First-principles data

PBEsol predicts that neutral V_C (5-fold site) in CsNaC₂ [No. 57] (32-atom supercell, elemental reference states) (remark: doubtful: a label or description may not fit the structure that was computed) has a formation enthalpy of 3.34 eV.
PBEsol predicts that CuAgGe₂P₂S₂ [No. 6] has a mean density of states in a window of roughly ±0.4 eV centred on EF of 0.151 states/eV per atom and a formation energy referenced to the R3m phases of CuGePS and AgGePS of 14.14 meV atom⁻¹.
PBEsol predicts that the (100) surface of Ge9C [Imm2] (3.8 Å film) has a surface energy of 0.78 J m⁻².
HSE06 gives neutral Fᵢ in AgRhF₄ [No. 14] (24-atom supercell, elemental reference states) (remark: doubtful: it includes the strain energy of another functional's geometry) a formation enthalpy of 1.25 eV.
PBEsol+D3 predicts that Au2CuAlTe4 [I-42m] has a mean density of states in a window of roughly ±0.4 eV centred on EF of 0.506 states/eV per atom.
HSE06 predicts that the (001) surface of TaO2 [P21/c] (10.1 Å film) has an EA of 3.39 eV.
PET-OMat-S (machine-learned potential) predicts that the (11-20) surface of hcp Au [P63/mmc] (4.3 Å film) has a surface energy of 0.87 J m⁻². Experimentally, Au (Fm-3m) has a mean surface energy of 1.4 J/m² (solid-vapor).
PBEsol gives Nb_Mo (site 1 of 2) in Mo₂RhCo₅ [No. 38] (on 1 of 8 sublattice sites) a net μ_spin per cell of 6.162 μB and a highest spin moment of any atom of 0.514 μB.
LMBJ predicts that neutral V_Te (site 1 of 6) in Cd₂HgTe₃ [No. 8] (cell size N_atoms = 36) has a theoretical largest gap near EF of 1.155 eV and a theoretical energy gap between occupied and unoccupied states of 1.155 eV.
r²SCAN+D3(BJ) predicts that V₄Mo₃ [No. 166] has a mean density of states in a window of roughly ±0.4 eV centred on EF of 0.914 states/eV per atom.
r²SCAN+D3(BJ)-ATM+SOC gives the (100) surface of Sc2ZrAl5 [I4/mmm] (4.1 Å film) a mean density of states in a window of roughly ±0.2 eV centred on EF of 0.725 states/eV per atom.
r²SCAN gives Hf5TaRu6 [Immm] a mean density of states in a window of roughly ±0.4 eV centred on EF of 0.437 states/eV per atom.
LDA predicts that the (100) surface of Ca2CdBi2 [Cmc21] (9.5 Å film) has an EA of 3.90 eV.
PBEsol predicts that neutral Cᵢ in TiCu₂Ge [No. 123] (32-atom supercell, elemental reference states) has a formation enthalpy of 0.36 eV.
HISS predicts that Cr₂Se₃ [No. 163] has a highest spin moment of any atom of 3.227 μB. Measurements on Cr2Se3 (R-3) find an ordered moment of 2.6 μB (for Cr, 6.5 K, quoted from the magnetic structure study of Adachi et al.).
HSE12 predicts that neutral V_Sc in a sheet of ScSeCl (cell size N_atoms = 36) (remark: doubtful) has an EA of 6.19 eV.